Calculated properties

CaCr₂Se₄ [No. 10] was studied in hybrid DFT (HSE06), where its calculated widest DOS gap near the Fermi level EF equals 1.000 eV, its calculated energy of the lowest unoccupied state relative to the highest occupied state equals 1.000 eV and its maximum spin magnetic moment on a single atom equals 3.175 μ_B.
An Au substitutional on Cd (Au_{Cd}) (site 4 of 4) in Cd₄Hg₂S₃Se₃ [No. 25] (1 in every 8 substituted) was studied in DFT (r2SCAN), where its calculated widest DOS gap near the Fermi level EF equals 0.278 eV and its calculated energy of the lowest unoccupied state relative to the highest occupied state equals 0.000 eV.
Neutral interstitial Ar (Arᵢ) in CaMnGe₂O₇ [No. 5] (simulation box of 33 atoms) was studied in DD-PBE0 (remark: doubtful: the cell, or its vacuum, may be too small for this result), where its calculated widest DOS gap near the Fermi level EF equals 3.070 eV and its calculated energy of the lowest unoccupied state relative to the highest occupied state equals 3.070 eV.
Within DD-r2SCANH, BaZrAs2O8 [P-3] is found to have a calculated widest DOS gap near the Fermi level EF of 7.852 eV and a calculated energy of the lowest unoccupied state relative to the highest occupied state of 7.852 eV.
Within DFT-LDA, cubic double perovskite Sr₂AlTaO₆ is found to have a calculated widest DOS gap near the Fermi level EF of 3.646 eV and a calculated energy of the lowest unoccupied state relative to the highest occupied state of 3.646 eV.
In experiments on undoped AgGaTe2 (I-42d), the band gap is 1.36 eV. Within hybrid DFT (HSE06), an In substitutional on Ag (In_{Ag}) in chalcopyrite AgGaTe₂ (1 in every 8 substituted) is found to have a calculated widest DOS gap near the Fermi level EF of 0.610 eV and a calculated energy of the lowest unoccupied state relative to the highest occupied state of 0.000 eV.
Within r2SCAN+rVV10, PbGeP2O8 [C2/c] is found to have a calculated widest DOS gap near the Fermi level EF of 4.950 eV and a calculated energy of the lowest unoccupied state relative to the highest occupied state of 4.950 eV.
In the lab, undoped LuVO4 (I41/amd) shows a band gap of 3.87 eV (luminescence excitation spectra). A Sc substitutional on Lu (Sc_{Lu}) in zircon-type LuVO₄ [No. 141] (1 in every 8 substituted) was studied in hybrid DFT (HSE06), where its calculated widest DOS gap near the Fermi level EF equals 4.432 eV and its calculated energy of the lowest unoccupied state relative to the highest occupied state equals 4.432 eV.
Within DD-RSH-CAM, La₂FeAlO₆ [No. 12] (remark: not the ground state) is found to have a calculated widest DOS gap near the Fermi level EF of 5.781 eV, a calculated energy of the lowest unoccupied state relative to the highest occupied state of 5.781 eV and a maximum spin magnetic moment on a single atom of 4.367 μ_B.
Within r2SCAN+D3(BJ)-ATM, a neutral Cl vacancy (V_{Cl}) (site 1 of 2) in K₂TlSbCl₆ [No. 146] (simulation box of 30 atoms) is found to have a calculated widest DOS gap near the Fermi level EF of 1.343 eV and a calculated energy of the lowest unoccupied state relative to the highest occupied state of 1.343 eV.
When undoped CdSiP2 (chalcopyrite, I-42d) is measured, the band gap is 2.2 eV (0 K). Within vdW-DF3-opt2, Ge substituting for Si in CdSiP2 [I-42d] (1 in 8) is found to have a calculated widest DOS gap near the Fermi level EF of 1.315 eV and a calculated energy of the lowest unoccupied state relative to the highest occupied state of 1.315 eV.
Within PBE0, a neutral Fe-on-Bi antisite defect (Fe_{Bi}) in Bi₂FeAlO₆ [No. 148] (simulation box of 40 atoms) (remark: not the ground state) is found to have a calculated widest DOS gap near the Fermi level EF of 3.355 eV, a calculated energy of the lowest unoccupied state relative to the highest occupied state of 3.355 eV, a M_tot per cell of 25 μ_B and a maximum spin magnetic moment on a single atom of 4.178 μ_B.
A neutral Ti vacancy (V_{Ti}) in K₂Ag₂TiSe₄ [No. 21] (simulation box of 36 atoms) was studied in hybrid DFT (HSE06) (remark: doubtful: the moment doesn't fit the electron count, so bands are partly filled on this k-mesh), where its calculated widest DOS gap near the Fermi level EF equals 1.419 eV, its calculated energy of the lowest unoccupied state relative to the highest occupied state equals 0.000 eV, its M_tot per cell equals 3.5 μ_B and its maximum spin magnetic moment on a single atom equals 0.494 μ_B.
A neutral Ba vacancy (V_{Ba}) in BaSiF₆ [No. 225] (simulation box of 32 atoms) was studied in hybrid DFT (HSE06), where its calculated widest DOS gap near the Fermi level EF equals 7.383 eV, its calculated energy of the lowest unoccupied state relative to the highest occupied state equals 1.094 eV, its M_tot per cell equals 2 μ_B and its maximum spin magnetic moment on a single atom equals 0.204 μ_B.
Within evGW0@PBEsol, a neutral Te interstitial in Pb3SeTe2 [P-1] (24-atom cell) is found to have a calculated widest DOS gap near the Fermi level EF of 0.312 eV and a calculated energy of the lowest unoccupied state relative to the highest occupied state of 0.312 eV.
As measured, undoped ZnO (hexagonal, P63mc) has a band gap of 3.3 eV. Within hybrid DFT (HSE06), a Mo substitutional on Zn (Mo_{Zn}) in ZnO (1 in every 18 substituted) (remark: doubtful: the moment doesn't fit the electron count, so bands are partly filled on this k-mesh) is found to have a calculated widest DOS gap near the Fermi level EF of 1.382 eV, a calculated energy of the lowest unoccupied state relative to the highest occupied state of 0.000 eV, a M_tot per cell of 2.25 μ_B and a maximum spin magnetic moment on a single atom of 1.738 μ_B.
A Bi substitutional on Zn (Bi_{Zn}) in Mg₂ZnS₂Se [No. 36] (1 in every 8 substituted) was studied in DFT (PBEsol), where its calculated widest DOS gap near the Fermi level EF equals 1.574 eV and its calculated energy of the lowest unoccupied state relative to the highest occupied state equals 0.289 eV.
Within B3LYP, a neutral Ge vacancy (V_{Ge}) (next to 1 C) in Ge₄Si₃C₃ [No. 8] (simulation box of 30 atoms) (remark: doubtful) is found to have a calculated widest DOS gap near the Fermi level EF of 0.218 eV, a calculated energy of the lowest unoccupied state relative to the highest occupied state of 0.000 eV, a M_tot per cell of 0.250 μ_B and a maximum spin magnetic moment on a single atom of 0.118 μ_B.
Within HISS, N substituting for P (site 3 of 3) in In5GaP3As3 [Pmm2] (1 in 6) is found to have a calculated widest DOS gap near the Fermi level EF of 0.977 eV and a calculated energy of the lowest unoccupied state relative to the highest occupied state of 0.977 eV.
Within DFT-LDA, K2SO3 [P-3m1] is found to have a calculated widest DOS gap near the Fermi level EF of 4.802 eV and a calculated energy of the lowest unoccupied state relative to the highest occupied state of 4.802 eV.
A Cd substitutional on Ga (Cd_{Ga}) in NiGaAlO₄ [No. 74] (1 in every 4 substituted) was studied in DFT (PBEsol) (remark: not the ground state), where its calculated widest DOS gap near the Fermi level EF equals 0.296 eV and its calculated energy of the lowest unoccupied state relative to the highest occupied state equals 0.000 eV.
A Si substitutional on P (Si_{P}) (site 3 of 6) in In₃Ga₄P₆As [No. 44] (1 in every 12 substituted) was studied in hybrid DFT (HSE06), where its calculated widest DOS gap near the Fermi level EF equals 1.365 eV and its calculated energy of the lowest unoccupied state relative to the highest occupied state equals 0.000 eV.
ordered Cd₀.₆Zn₀.₄S₀.₂Se₀.₈ [No. 8] was studied in hybrid DFT (HSE06), where its calculated widest DOS gap near the Fermi level EF equals 1.663 eV and its calculated energy of the lowest unoccupied state relative to the highest occupied state equals 1.663 eV.
Within hybrid DFT (HSE06), a Zn substitutional on Cd (Zn_{Cd}) (site 3 of 4) in Cd₄Hg₃Te₇ [No. 5] (1 in every 8 substituted) is found to have a calculated widest DOS gap near the Fermi level EF of 0.751 eV and a calculated energy of the lowest unoccupied state relative to the highest occupied state of 0.751 eV.
Within optB88-vdW, Au substituting for Ge (6-fold site) in Ge3N4 [I41/amd] (1 in 12) is found to have a calculated widest DOS gap near the Fermi level EF of 1.114 eV and a calculated energy of the lowest unoccupied state relative to the highest occupied state of 0.000 eV.
Bi substituting for Sb in VSbO5 [C2/c] (1 in 4) was studied in hybrid DFT (HSE06), where its calculated widest DOS gap near the Fermi level EF equals 2.846 eV and its calculated energy of the lowest unoccupied state relative to the highest occupied state equals 2.846 eV.
Within DSH, an Au substitutional on Mg (Au_{Mg}) (site 3 of 3) in ordered MgS₀.₂₅Te₀.₇₅ [No. 31] (1 in every 16 substituted) is found to have a calculated widest DOS gap near the Fermi level EF of 2.175 eV, a calculated energy of the lowest unoccupied state relative to the highest occupied state of 1.399 eV, a M_tot per cell of 1 μ_B and a maximum spin magnetic moment on a single atom of 0.316 μ_B.
A neutral Te vacancy (V_{Te}) in TeOSe [No. 11] (simulation box of 24 atoms) was studied in RS-DDH, where its calculated widest DOS gap near the Fermi level EF equals 1.252 eV and its calculated energy of the lowest unoccupied state relative to the highest occupied state equals 1.252 eV.
Within DFT-LDA, N substituting for S (site 1 of 5) in Sn3PtS5Se3 [Pm] (1 in 10) (remark: doubtful: the moment doesn't fit the electron count, so bands are partly filled on this k-mesh) is found to have a calculated widest DOS gap near the Fermi level EF of 0.296 eV and a calculated energy of the lowest unoccupied state relative to the highest occupied state of 0.000 eV.
Within DFT (r2SCAN), Cl substituting for O in TiVO3 [R-3] (1 in 24) is found to have a calculated widest DOS gap near the Fermi level EF of 0.369 eV and a calculated energy of the lowest unoccupied state relative to the highest occupied state of 0.369 eV.
Within hybrid DFT (HSE06), a Re substitutional on Bi (Re_{Bi}) in Bi₂Ge₃O₉ [No. 176] (1 in every 4 substituted) is found to have a calculated widest DOS gap near the Fermi level EF of 1.998 eV, a calculated energy of the lowest unoccupied state relative to the highest occupied state of 1.998 eV and a M_tot per cell of 2 μ_B.
Within vdW-DF-cx, KBr₃ [No. 166] is found to have a calculated widest DOS gap near the Fermi level EF of 1.961 eV and a calculated energy of the lowest unoccupied state relative to the highest occupied state of 1.961 eV.